crystal; method; density [g/cm³]; mean distance to the nearest neighbour [Å]; lattice constant a [Å]; mean distance from the Hf site to its 6 nearest neighbours [Å]; measured
CdI2-type hafnium disulphide; r2SCAN+rVV10; 6.037; 2.537; 3.623; 2.537; density = 6.03 g/cm³ (hexagonal, theoretical density), a = 3.629 Å (single crystal, 290 K, single-crystal X-ray diffraction)